Task: estimate the BLYP result for Hf₅BN₄ (space group I4/m) (at 1.5 GPa).
Answer: volume 12.5 Å³ per atom

Task: estimate the DFT-PBEsol result for YGa₂Cu₃O₆ (space group C2/m) (remark: doubtful: it relaxed to a cell whose proportions differ from the given one's by over 8%).
Answer: energy of formation -1.70 eV per atom

Q: What does DFT-r2SCAN give for CoNiO₃ (space group R-3)?
A: The energy of formation is -1.21 eV per atom.

Q: What does DFT-r2SCAN give for Ag₂ZnSnSe₃S (space group Cm)?
A: The lowest optical phonon at the zone centre (negative if imaginary) is 34.54 cm⁻¹.

Task: estimate the HSE06+D3(BJ) result for TiZrPtS₆ (space group P3m1).
Answer: lowest optical phonon at the zone centre (negative if imaginary) 35.49 cm⁻¹

Task: estimate the DFT-HSE06 result for Ti₄AuSiN₂ (space group P-6m2) (remark: without LO-TO splitting).
Answer: top optical phonon 596 cm⁻¹

Task: estimate the DFT-PBEsol result for Mn₄Pd₃Fe (space group P4/mmm).
Answer: computed band gap 0.00 eV

Task: estimate the PET-OMAD-S (machine-learned potential) result for TaWMoC3 (space group R3).
Answer: bulk modulus 322 GPa

Task: estimate the DFT-r2SCAN result for Hg₄BeS₄Se (space group R3m) (remark: without LO-TO splitting).
Answer: top optical phonon 599 cm⁻¹

Q: What does DFT-r2SCAN give for IrNiCuAl (space group F-43m)?
A: The electron-phonon coupling constant λ is 0.140 and the electrons' mean free path at 300 K is 18.82 nm.

Q: What does DFT-PBEsol give for Y2C3N6 (space group C2/m) (-1.2% biaxial strain in the (001) plane)?
A: The energy relative to the unstrained cell is 1.933 meV/atom and the mean in-plane stress, positive in tension is -2.109 GPa.

Task: estimate the DFT-r2SCAN result for ZnLu₂O₄ (space group Fd-3m).
Answer: energy of formation -3.09 eV per atom

Task: estimate the PET-OMat-S (machine-learned potential) result for Cs₃NbSeTe₃ (space group R3m).
Answer: lowest optical phonon at the zone centre (negative if imaginary) 24.14 cm⁻¹

Q: What does DFT-r2SCAN give for GaAlN₂ (space group Cm) (+2.25% uniaxial strain along [100])?
A: The lattice constant a is 11.80 Å, the lattice constant b is 3.133 Å, the lattice constant c is 5.451 Å, the density is 4.700 g/cm³, the mean distance to the nearest neighbour is 1.907 Å and the shortest distance from N to its first shell of neighbours is 1.892 Å.

Q: What does DFT-PBEsol give for CaSn₂Te₃ (space group P-3m1)?
A: The mean electron mass is 0.15 electron masses.

Q: What does DFT-PBEsol give for ScIn₄GaN₆ (space group C2/m)?
A: The volume is 11.8 Å³ per atom.

Q: What does DFT-PBEsol give for Mg₄ZnS₅ (space group R3m) (on the lattice of Mg4ZnSe5)?
A: The lowest optical phonon at the zone centre (negative if imaginary) is 48.40 cm⁻¹, the mean electronic relative permittivity is 4.551, the long-wavelength refractive index (mean over directions) is 2.133 and the birefringence (extraordinary less ordinary index) is -0.034.

Task: estimate the r²SCAN+SOC result for NaRhF6 (space group R-3) (remark: doubtful: the gap is so narrow that the bands may be crossed or inverted).
Answer: computed band gap 0.13 eV

Q: What does PET-MAD-S 1.6 (machine-learned potential) give for Zn₂Cd₃SeS₄ (space group Cm)?
A: The volume is 23.5 Å³ per atom.

Task: estimate the DFT-r2SCAN result for Cu2GaTlS4 (space group I-42m).
Answer: energy of formation -0.53 eV per atom

Task: estimate the DFT-r2SCAN result for InB₃AsBi₃ (space group Amm2).
Answer: lowest optical phonon at the zone centre (negative if imaginary) 48.64 cm⁻¹

Q: What does PET-OMAD-S (machine-learned potential) give for Ga2Al3N5 (space group R3m)?
A: The elastic constant C44 is 93.23 GPa, the Poisson's ratio (Hill average) is 0.260, the Vickers hardness (empirical estimate) is 16.33 GPa, the longitudinal speed of sound in a polycrystal is 8.663 km/s, the transverse speed of sound in a polycrystal is 4.932 km/s and the elastic Debye temperature is 737.3 K.

Q: What does MACE-MPA-0 (machine-learned potential) give for SnHg₂ZnTe₄ (space group Pmm2)?
A: The energy of formation is -0.21 eV per atom.

Q: What does DFT-r2SCAN give for SrAg₅ (space group F-43m) (at 1 GPa)?
A: The lowest optical phonon at the zone centre (negative if imaginary) is 51.61 cm⁻¹.

Task: estimate the DFT-r2SCAN result for BeCdGe₂Sb₄ (space group I-4) (remark: without LO-TO splitting).
Answer: top optical phonon 440 cm⁻¹

Q: What does MACE-MPA-0 (machine-learned potential) give for Pd8SnGe (space group C2/m)?
A: The lowest optical phonon at the zone centre (negative if imaginary) is 61.83 cm⁻¹.

Q: What does DFT-HSE06 give for CsRbK₂Au₂Sb₂ (space group Pm) (-0.5% biaxial strain in the (001) plane)?
A: The computed band gap is 1.58 eV.

Task: estimate the DFT-HSE06 result for BaRaPd₂O₆ (space group P3m1).
Answer: elastic Debye temperature 263.7 K

Q: What does PET-OMAD-S (machine-learned potential) give for TaW3Mo4 (space group Pmm2)?
A: The shear modulus (Hill average) is 106.1 GPa, the Young's modulus (Hill average) is 281.1 GPa, the Poisson's ratio (Hill average) is 0.325, the longitudinal speed of sound in a polycrystal is 5.314 km/s, the transverse speed of sound in a polycrystal is 2.705 km/s and the elastic Debye temperature is 358.3 K.

Task: estimate the DFT-r2SCAN result for cesium hexafluorohafnate (space group P-3m1).
Answer: lattice constant a 6.382 Å, lattice constant c 4.984 Å, density 5.274 g/cm³ and mean distance to the nearest neighbour 2.250 Å
In experiments on Cs2HfF6 (P-3m1), a = 6.39, c = 5 Å (diffraction).

Task: estimate the PET-OMat-S (machine-learned potential) result for TiRu3Al2 (space group Cmmm).
Answer: bulk modulus 198 GPa

Task: estimate the DFT-HSE06 result for ScHfTi₂C₄ (space group P2/m).
Answer: density of states within about 0.2 eV of the Fermi level 0.245 states/eV per atom